First-principles data

1. trigonal Cu₂BaGeS₄ [P3₁21], r²SCAN-relaxed geometry: HSE06 with spin-orbit coupling calculated minimum direct band gap 2.38 eV; vs measured: band gap = 2.49 eV (UV-vis diffuse reflectance)
2. hexagonal CuS: optB86b-vdW net magnetization 0.0 Bohr magnetons per atom
3. tetragonal Na₃PS₄: OFR2 formation energy per atom -0.9 eV atom⁻¹
4. marcasite-type OsP₂: r2SCAN+D3 formation energy per atom -0.6 eV atom⁻¹; vs measured: formation enthalpy = -31.5 kcal/mol (298 K)
5. scheelite-type NaIO₄ [I4₁/a], at the r2SCAN+D4 geometry: r²SCAN high-frequency dielectric constant 3.03
6. C15 LaRh2 [Fd-3m]: revTPSS formation energy per atom -0.6 eV atom⁻¹
7. cubic BaSnO3 [Pm-3m]: r2SCAN+D3 high-frequency dielectric constant 4.32; vs measured: electronic permittivity = 4.3 (cubic perovskite, single crystal, 300 K, spectroscopic ellipsometry)
8. monoclinic Pb₂KCl₅ [P2₁/c]: optB86b-vdW (remark: it relaxed far from the starting structure; without LO-TO splitting) ω_max(Γ) 215 1/cm
9. GaNb4S8 [F-43m]: revTPSS net magnetization 0.0 Bohr magnetons per atom
10. HoPO4 [I41/amd]: PBE+D3 unit cell dimension a 6.883 Å, lattice parameter c 6.017 Å; vs measured: a = 6.877, c = 6.018 Å (xenotime, single crystal, single-crystal X-ray diffraction)
11. MgO: RPBE total (electronic + ionic) dielectric constant 12; vs measured: static permittivity = 9.64 (295 K, from oscillator fit to reflectance, infrared reflectance)
12. hexagonal Fe₁₂SrO₁₉ [P6₃/mmc]: rVV10 unit cell dimension a 5.717 Å, lattice parameter c 22.460 Å; vs measured: a = 5.876 Å (magnetoplumbite)